Simulation summary

* beta-PdCu, -2.4% biaxial strain in the (001) plane: GGA-PBE volume 13.6 Å³ per atom [measured: unstrained PdCu (Pm-3m): volume 13.34 Å³/atom (diffraction)]
* ditantalum silicide (Ta2Si) [I4/mcm, no. 140], +2% biaxial strain in the (110) plane: GGA-PBE volume 16.7 Å³ per atom
* NbVN2 [P-6m2, no. 187]: GGA-PBEsol volume 9.4 Å³ per atom
* ordered Mg0.5Zn0.5O [P-6m2, no. 187], -2% biaxial strain in the (0001) plane: rigid-ion Morse (force field) volume 10.7 Å³ per atom